Simulation summary

Within r2SCAN+rVV10, PrSF (P4/nmm, #129) is found to have a mean atomic volume of 18.3 Å³/atom. In the lab, PrSF (P4/nmm) shows a volume of 18.06 Å³/atom (diffraction).

CaCu2O4 (I41/a) was studied in r2SCAN+U, where its incompressibility equals 131 GPa.

A (101)-oriented surface of InCd$_2$CuSe$_4$ (I$\bar{4}$2m, #121) was studied in r2SCAN+rVV10, where its surface energy equals 0.56 J/m^2.

GaV$_2$C (P6$_3$/mmc, #194) was studied in DFT (r2SCAN), where its magnetic moment per atom equals 0.00 Bohr magnetons per atom.

Within r2SCAN+rVV10, a (11$\bar{1}$)-oriented surface of Cs$_2$GeSe$_3$ (C2/m, #12) is found to have an ionisation energy of 4.41 eV.

A (311)-oriented surface of Al$_2$Pd (Fm$\bar{3}$m, #225) was studied in DFT (r2SCAN), where its surface energy equals 1.33 J/m^2.

Al$_4$Ti$_2$Hf (I4/mmm, #139) was studied in DFT (r2SCAN), where its density ρ equals 5.35 g cm⁻³, its energy above the lowest-energy combination of other phases equals 38 meV per atom, its cohesive energy per atom equals 4.73 eV atom⁻¹ and its DOS(E$_F$) equals 0.52 per eV per atom.

PbB$_4$O$_7$ (Pmn2$_1$, #31) was studied in DFT (r2SCAN), where its ε$_s$ equals 16.1.

The (111) surface of Ni2ZnSb (Fm-3m) (no spin) was studied in DFT (r2SCAN), where its surface energy equals 0.92 J/m^2.

Within the study of doping limits (r2SCAN, against HSE06's band edges), 15R-ZnS (R3m) is found to have an upper limit of the Fermi level under n-type doping, measured down from the CBM of 0.197 eV and an E$_F$ − E$_V$ at the p-type doping limit of -0.37 eV.

AlGa$_2$Fe$_6$ (Cm, #8) was studied in DFT (r2SCAN), where its modulus of rigidity equals 71 GPa and its E equals 184 GPa.

Within DFT (r2SCAN), Al1 Os1 Sc2 (P4/mmm) is found to have a mean atomic volume of 17.9 Å³/atom.

Within DFT (r2SCAN), GdMnTeO6 (C2/c) is found to have a modulus of rigidity of 66 GPa and an E of 173 GPa.

A neutral In vacancy in IrZnIn (Pmmm) (In-rich) was studied in DFT (r2SCAN), where its defect formation energy equals 1.81 eV.

In$_3$Tb$_{10}$Sb$_3$ (P$\bar{6}$2m, #189) was studied in r2SCAN+rVV10, for its lowest face, where its surface energy equals 1.06 J/m^2 and its WF equals 3.09 eV.

Within DFT (r2SCAN), a (100)-oriented surface of cubic ReO$_3$ (Pm$\bar{3}$m, #221) is found to have a surface energy of 0.94 J/m^2.

LiCaAsO4 (Cmcm) was studied in DFT (r2SCAN), where its magnetic moment per atom equals 0.00 Bohr magnetons per atom.

Within the RPA on formation and cohesion (on r2SCAN's orbitals), Ti$_5$Ga$_2$N$_3$ (R$\bar{3}$m, #166) is found to have an atomisation energy per atom within the random phase approximation (RPA) of 5.60 eV atom⁻¹.

Within r2SCAN+rVV10, ordered CdSe$_{0.75}$S$_{0.25}$ (Pmm2, #25) is found to have an incompressibility of 56 GPa.

Tl$_2$HgO (R3m, #160) was studied in hybrid DFT (HSE06), where its computed E$_g$ equals 0.69 eV.

MoTa$_2$SeS$_5$ (Cm, #8) was studied in r2SCAN+rVV10, where its density ρ equals 6.61 g cm⁻³, its energy above the lowest-energy combination of other phases equals 18 meV per atom, its cohesive energy per atom equals 5.61 eV atom⁻¹ and its DOS(E$_F$) equals 0.44 per eV per atom.

Within r2SCAN+rVV10, Sr4In2N (I41/amd) is found to have a mean atomic volume of 29.6 Å³/atom.

Within PBE0, NaGdGeO4 (Pnma) (remark: the magnetic order is undecided) is found to have a maximum magnetic moment on an individual atom of 6.86 μ_B, a saturation magnetisation μ_0M_s of 0.00 T and an E(lowest non-FM order) − E(FM) of 0.0 meV per magnetic atom. Experiment gives it a saturation moment per atom of 1.01 μB (polycrystal, in a saturating field, 0.4 K, saturation magnetisation in fields up to 7 T).

Within r2SCAN+U, CrSrF$_4$ (I4/mcm, #140) is found to have a mean atomic volume of 14.7 Å³/atom. In experiments on it, the volume is 14.64 Å³/atom (diffraction).